Simulation summary

Calculations on antiperovskite Sr3SnO (Pm-3m) with PBEsol yield a mean atomic volume of 26.4 Å^3/atom.

Calculations on cubic La2NiZn (Fm-3m) with r2SCAN yield a mean atomic volume of 24.3 Å^3/atom.

Calculations on rhombohedral TiSHBr (R3m) with PET-OMat-S+D3(BJ) (machine-learned potential) yield a mean atomic volume of 15.1 Å^3/atom.

Calculations on MgTaN2 (I41/amd) with SG4 yield a mean atomic volume of 10.0 Å^3/atom.

Calculations on cubic MgAl3O (Pm-3m) with PBEsol yield a mean atomic volume of 15.9 Å^3/atom.

Measurements on unstrained CdTe (F-43m) find a volume of 34.01 Å³/atom (diffraction). With PET-OMAD-S+D3(BJ) (machine-learned potential), we obtain for zinc-blende CdTe (F-43m) (+2% biaxial strain in the (110) plane) a mean atomic volume of 33.6 Å^3/atom.

With r2SCAN, we obtain for trigonal Mg2Zn2S3Te (P3m1) (at 4 GPa) a mean atomic volume of 22.0 Å^3/atom.

Calculations on Ni2GeO4 (Fd-3m) (at 16 GPa) with PET-OMat-S (machine-learned potential) yield a mean atomic volume of 9.5 Å^3/atom.

Calculations on rhombohedral Ca4As2HI (R-3m) with MS-B86bl yield a mean atomic volume of 28.0 Å^3/atom.

Calculations on Bi3GaO (Pm-3m) with LDA yield a mean atomic volume of 23.3 Å^3/atom.

With PBEsol, we obtain for Ag2ZnPbTe4 (I-42m) a mean atomic volume of 32.0 Å^3/atom.

Calculations on tetragonal Zn4SSe2Te (I-42m) (-3% uniaxial strain along [001]) with r2SCAN0+SOC yield a mean atomic volume of 23.0 Å^3/atom.

Calculations on monoclinic Cu2Ga2Se3S (C2) (at 4 GPa) with HSE06 yield a mean atomic volume of 20.2 Å^3/atom.

With HSEsol, we obtain for rhombohedral Sn2Si3C4Ge (R3m) (at 3 GPa) a mean atomic volume of 13.9 Å^3/atom.

Calculations on CsBe4P3 (P4/mmm) (at 16 GPa) with PBEsol yield a mean atomic volume of 13.7 Å^3/atom.

In the lab, Mo (Im-3m) shows a volume of 15.59 Å³/atom (diffraction). Calculations on rhombohedral Mo (R-3m) with r2SCAN yield a mean atomic volume of 15.9 Å^3/atom.